DFT results

With PET-MAD-S 1.6 (machine-learned potential), we obtain for monoclinic Cu2Al2S3Te (C2) (ε_biax = +0.75% in the (100) plane) a mean atomic volume of 20.4 Å^3/atom.

With DFT-r2SCAN, we obtain for rhombohedral SrCaNCl (R-3m) a mean atomic volume of 20.9 Å^3/atom.

With DFT-PBEsol, we obtain for In5Ga2Sb3As4 (R3m) (-3.6% uniaxial strain along [0001]) a mean atomic volume of 28.7 Å^3/atom.

Calculations on tetragonal Ag-Sn compound AgSn (P4/nmm) with DFT-PBEsol yield a mean atomic volume of 21.2 Å^3/atom.

With SOGGA, we obtain for monoclinic Ti-Ni compound Ti2Ni3 (C2/m) a mean atomic volume of 12.2 Å^3/atom.

Calculations on orthorhombic Mo-Cu compound Mo3Cu (Immm) with MACE-MPA-0 (machine-learned potential) yield a mean atomic volume of 14.9 Å^3/atom.

Experiment gives unstrained ZrN (Fm-3m) a volume of 11.99 Å³/atom (diffraction). Calculations on rock salt ZrN (under uniaxial strain of -2.4% in the [001] direction) with PET-OMat-S (machine-learned potential) yield a mean atomic volume of 12.0 Å^3/atom.

In experiments on unstrained V3Au (Pm-3m), the volume is 15.57 Å³/atom (diffraction). Calculations on A15 V3Au (ε_biax = +1.2% in the (001) plane) with OFR2 yield a mean atomic volume of 14.2 Å^3/atom.

With r²SCAN-L, we obtain for monoclinic Ag-In compound AgIn (C2/m) a mean atomic volume of 21.5 Å^3/atom.

Calculations on tetragonal CdZnSn2As4 (cadmium zinc tin arsenide) (I-4) (at 4.5 gigapascals) with MACE-MPA-0 (machine-learned potential) yield a mean atomic volume of 25.9 Å^3/atom.

In experiments on unstrained BeO (P63mc), the volume is 6.90 Å³/atom (diffraction). Calculations on wurtzite BeO (ε_biax = -1% in the (10-10) plane) with PET-OMAD-S+D3(BJ) (machine-learned potential) yield a mean atomic volume of 6.7 Å^3/atom.

Calculations on WMoC2 (Pmm2) with DFT-HSE06 yield a mean atomic volume of 10.2 Å^3/atom.

With SCAN, we obtain for hexagonal Mn-Al compound MnAl5 (P-62m) a mean atomic volume of 14.0 Å^3/atom.

With r²SCAN+D3(BJ), we obtain for tetragonal Sr2PtH4 (strontium platinum hydride) (I4/mmm) a mean atomic volume of 14.3 Å^3/atom.

With DFT-PBEsol, we obtain for Ag2CdGeTeSe3 (Cm) a mean atomic volume of 27.0 Å^3/atom.

With DFT-r2SCAN, we obtain for orthorhombic Hg3MgSeTe3 (Pmm2) a mean atomic volume of 33.5 Å^3/atom.